DFT (LDA) gives cubic spinel cadmium indate a birefringence (ne − no) of 0.000.

PET-OMat-S (machine-learned potential) predicts that Cs2AuCdI (space group P4/nmm) (at 2 GPa) (remark: without LO-TO splitting) has a highest phonon wavenumber at q = 0 (without LO–TO splitting) of 104 cm^-1.

PBEsol+D3(BJ) gives ordered In0.25Al0.75Sb (space group P3m1) (+1% biaxial strain in the (11-20) plane) a calculated minimum vertical band gap of 0.541 eV.

DFT (PBEsol) predicts that NbVFe (space group Imma) (-2.4% biaxial strain in the (010) plane) has a DOS near EF (about ±0.2 eV) of 1.178 states/eV per atom, an elastic strain energy of 20.55 meV atom⁻¹ and a mean in-plane stress σ∥ (positive = tensile) of -10.61 GPa.

hybrid DFT (HSE06) predicts that Ge2InScSe5 (space group P3m1) has a calculated electronic band gap of 0.00 eV.

DFT (LDA) predicts that AlCo3CuW (space group I4/mmm) has a DOS near EF (about ±0.4 eV) of 1.047 states/eV per atom, a spin polarisation near the Fermi level of -9.98 % and a maximum site-projected spin moment of 0.292 μ_B.

MACE-MPA-0 (machine-learned potential) predicts that silver(III) oxide (space group Fdd2) (-3% biaxial strain in the (100) plane, other dimensions held) has an elastic strain energy of 11.57 meV atom⁻¹ and a mean in-plane stress σ∥ (positive = tensile) of -5.021 GPa.

PBEsol+SOC predicts that Pd5V (space group Cmmm) has a net spin moment of 0.13 μ_B/atom.

DFT (r2SCAN) predicts that Hf2N2Ti (space group R-3m) (remark: without LO-TO splitting) has a highest phonon wavenumber at q = 0 (without LO–TO splitting) of 515 cm^-1.

hybrid DFT (HSE06) predicts that Ir5Rh3 (space group P4/mmm) has an E_f of -0.01 eV per atom.

SCAN+rVV10 gives Mn2O6Zr (space group P-31m) (at 10 GPa) (remark: not the ground state) a net spin moment of 0.67 μ_B/atom.

DFT (PBEsol) predicts that B11 AgTi has a lowest optical phonon frequency at Γ (imaginary shown as negative) of 97.66 cm^-1.

HISS predicts that Ag2PdY3 (space group P4/mmm) has a calculated electronic band gap of 0.00 eV.

DFT (r2SCAN) gives ordered Ga0.25Al0.75N (space group P-43m) (-0.75% biaxial strain in the (111) plane) an elastic strain energy of 2.103 meV atom⁻¹ and a mean in-plane stress σ∥ (positive = tensile) of -3.943 GPa.

WC gives AgCu3Sc4 (space group Im-3m) (remark: doubtful: it includes the strain energy of another functional's geometry) an enthalpy of mixing ΔH_mix from the Pm-3m end members ScAg and ScCu of 21.31 meV atom⁻¹.

DFT (PBEsol) predicts that Au4In2La (space group I4/mmm) (remark: without LO-TO splitting) has a highest phonon wavenumber at q = 0 (without LO–TO splitting) of 214 cm^-1.

DFT (PBEsol) predicts that BaBTe3 (space group P1) has an E_f of -0.47 eV per atom.

DFT (PBEsol) predicts that CmCo2 (space group Fd-3m) (on the lattice of CmPt2) has a DOS near EF (about ±0.2 eV) of 1.535 states/eV per atom, a spin polarisation near the Fermi level of -73.99 % and a maximum site-projected spin moment of 6.503 μ_B.

DFT (r2SCAN) predicts that AlGaIn2S6 (space group P1) has an E_f of -0.89 eV per atom.

DFT (r2SCAN) predicts that Ba2AlGeP (space group P21/m) has a volume per atom of 30.6 A^3/atom.

optB88-vdW predicts that Si6V2W (space group C222) has a DOS near EF (about ±0.2 eV) of 0.463 states/eV per atom.

r2SCAN+SOC predicts that Ag4GaGePt2 (space group P-6m2) has a DOS near EF (about ±0.2 eV) of 0.419 states/eV per atom.

HSEsol predicts that Cd3Se4Sn (space group I-42m) (-2% uniaxial strain along [100]) has a volume per atom of 30.0 A^3/atom.

HISS gives monoclinic Cu2GeS3 (space group Cc) (+1.6% uniaxial strain along [001]) a calculated minimum vertical band gap of 1.926 eV, an elastic strain energy of 1.533 meV atom⁻¹ and an applied uniaxial stress (σ > 0 for tension) of 1.684 GPa. As measured, unstrained Cu2GeS3 (Cc) has a band gap of 1.59 eV (exciton photoluminescence).

DFT (r2SCAN) predicts that B2BaMgS6Sr (space group Cm) (-1% biaxial strain in the (100) plane) has a volume per atom of 21.6 A^3/atom.

DFT (r2SCAN) gives Al4Mo2Sc (space group I4/mmm) a phonon-induced electrical resistivity parallel to the basal plane at 300 K of 16.95 μΩ-cm, a phonon resistivity ρph parallel to c at T = 300 K of 28.72 μΩ-cm, a λe-ph of 0.251 and an electronic mean free path at T = 300 K of 8.974 nm.

DFT (PBEsol) gives Sr2AuIn3 (space group Cm) (remark: without LO-TO splitting) a highest phonon wavenumber at q = 0 (without LO–TO splitting) of 150 cm^-1.

vdW-DF2 predicts that RbNaMgZnAs2 (space group Pmm2) has an enthalpy of mixing ΔH_mix from the P4mm end members RbNaMg2As2 and RbNaZn2As2 of -16.35 meV atom⁻¹.

optB88-vdW gives Ge2Pd2Y (space group I4/mmm) an E_f of -0.70 eV per atom.

LDA (VWN) gives Cd3HgP4Sb4 (space group R3m) (remark: doubtful) a DOS near EF (about ±0.4 eV) of 0.382 states/eV per atom.

r2SCAN+D3(BJ) predicts that Ba2O6SbZn (space group Fm-3m) (on the lattice of Ba2MgSbO6) has a DOS near EF (about ±0.2 eV) of 0.962 states/eV per atom.

PET-OMat-S (machine-learned potential) gives Al3Hf2Ti2 (space group P6/mmm) an elastic tensor component C44 of 54.22 GPa, a Poisson's ratio (Voigt–Reuss–Hill average) of 0.237, a vL (polycrystal) of 5.254 km s⁻¹, an aggregate shear-wave velocity VS of 3.084 km s⁻¹ and a Debye temperature derived from elastic moduli of 387.7 K.